Crystal; Space group; System; Method; Remark; Result; experimental value
Hf2TiS6; C2/m; sheet, 1 layer; PBE+D3(BJ); -; energy of cleavage 0.43 J/m²; -
NbWSe4; P-6m2; -; DFT (LDA); -; D(E) averaged from about 0.4 eV below to about 0.4 eV above EF 0.398 states/eV per atom; -
monoclinic ordered Hf0.5Zr0.5O2; No. 4; -; DFT-PBEsol; -; atomic volume 11.1 Å³/atom; -
hexagonal Cu1 Ni1; No. 187; -; DFT-PBE; doubtful; D(E) averaged from about 0.2 eV below to about 0.2 eV above EF 0.830 states/eV per atom; -
FeSi-type ruthenium monosilicide; No. 198; -; DFT-PBE; -; unit-cell edge length a 4.733 Å; a = 4.706 Å
trigonal C3 Nb1 Ta2; No. 164; Ta_Nb^× center, 24-atom simulation cell, with respect to the elemental phases; DFT-PBE; doubtful: it includes the strain energy of another functional's geometry; defect formation energy -0.25 eV; -
monoclinic Al1 B1 N2; No. 8; O_N center (site 5 of 6), substituted fraction x = 1/18; rev-vdW-DF2; -; "unit-cell edge length a 11.38 Å; cell parameter along the b axis 2.736 Å; lattice constant c 7.760 Å; average distance from the dopant atom to the nearest neighboring atom 1.371 Å; relative change in volume per atom 2.661 %"; -
tetragonal Ba2 Ca1 O12 Sr1 Ti4; No. 139; -; DFT-PBEsol; doubtful; direction-averaged hole mass mh (harmonic mean) 1.112 m₀; -
Zr2InC MAX phase; -; -; DFT-PBE; doubtful: it includes the strain energy of another functional's geometry; formation enthalpy -0.75 eV/atom; -
TiNb3C2N2; P-6m2; -; DFT-r2SCAN; without LO-TO splitting; ω_max(Γ) 721 cm-1; -
monoclinic Mo3 S6 Se2 Ta1; No. 6; -; SCAN; doubtful: it includes the strain energy of another functional's geometry; formation enthalpy -0.91 eV/atom; -
hexagonal C2 Nb1 Si1; No. 186; Ta_Nb center (site 2 of 2), doped with 25% tantalum; DFT-PBE; -; D(E) averaged from about 0.4 eV below to about 0.4 eV above EF 0.391 states/eV per atom; -
trigonal Cd1 Mn3 Se4; No. 156; +2.4% biaxial strain in the (0001) plane; SCAN; -; maximum local spin moment 4.505 μB; -
rock-salt silver monochloride; No. 225; (110) face, 3.8 Å thick; DFT-HSE06; -; electron affinity χ 3.80 eV; AgCl (Fm-3m): electron affinity 3 eV
rhombohedral Cd1 Pb1 S1 Se1; No. 160; (11-20) face, 4.1 Å thick; HSE03; -; ionization energy 5.50 eV; -
HfTiTaN3; P3m1; (11-20) surface, 4.6 Å film; DFT-PBE; -; computed bandgap 0.00 eV; -
In6PAs5; P1; -; DFT-r2SCAN; -; "computed max. energy gap near EF 0.260 eV; computed HOMO-LUMO gap 0.260 eV"; -
orthorhombic Ge1 Hf1 O8 Sn1 W1; No. 44; -; vdW-DF-cx; -; formation enthalpy -2.29 eV/atom; -
tetragonal ordered ZnS0.8Te0.2; No. 119; (100) face, 7.9 Å thick; DFT-PBE; -; ionization energy 5.09 eV; -
triclinic Ge1 O8 Sn1 Ti2; No. 2; -; DFT-PBEsol; -; average nearest-neighbor distance around Ti (CN = 6) 1.964 Å; -
tetragonal Fe1 Li1 P1; No. 129; (100) face, 9.1 Å thick; PET-OMat-S (machine-learned potential); -; γ_surf 1.51 J/m²; -
Fe2Ni; P-3m1; (10-10) surface, 14.0 Å film; DFT-PBEsol; -; magnetization M 2.02 μB per atom; -
epsilon-Hf3N2; -; (11-20) face, 6.4 Å thick; DFT-PBE; -; work function 3.28 eV; -
orthorhombic Ge2 Ir1 Pt1; No. 26; (010) face, 6.3 Å thick; DFT-PBE; -; γ_surf 1.64 J/m²; -